Simulation summary

Compound & Space group & Method & Result & observed \\
\hline
YCu4AuS4 & C2/c & PBE & density 5.94 g/cm³; energy above competing phases 39 meV/atom; cohesive energy 3.97 eV/atom & - \\
KVCl$_3$ & #194 & PBE & density 2.56 g/cm³; energy above competing phases -26 meV/atom; cohesive energy 3.67 eV/atom & - \\
Be$_2$VN$_3$ & #164 & r²SCAN+rVV10 & energy of formation -1.02 eV per atom & - \\
Bi$_4$NiCoO$_8$ & #103 & r²SCAN+U & density 8.47 g/cm³; energy above competing phases 47 meV/atom & - \\
double perovskite Ba$_2$MnReO$_6$ & - & r2SCAN & largest atomic moment 4.11 μB; magnetisation 0.34 T; size of the spin polarisation at Fermi level 100 % & saturation moment per atom = 0.391 μB \\
MnMg2H7 & Cmme, No. 67 & r2SCAN & density 2.54 g/cm³; energy above competing phases 9 meV/atom; cohesive energy 2.51 eV/atom & - \\
Ac$_2$CoMnO$_6$ & #12 & r²SCAN+U & calculated band gap 1.28 eV & - \\
CsFe(SO$_4$)$_2$ & #147 & r2SCAN & net moment 0.00 μB per atom & - \\
La2NiAs2 & P63/mmc & r2SCAN & energy of formation -1.42 eV per atom & - \\
Lu$_5$Os$_3$Ir$_8$B$_2$ & #187 & r2SCAN & net moment 0.00 μB per atom & - \\
Pb2HgO2I2 & C2/m & r2SCAN & volume 26.7 Å³ per atom & - \\
cubic BaSnO$_3$ & - & r²SCAN+rVV10 & net moment 0.00 μB per atom & - \\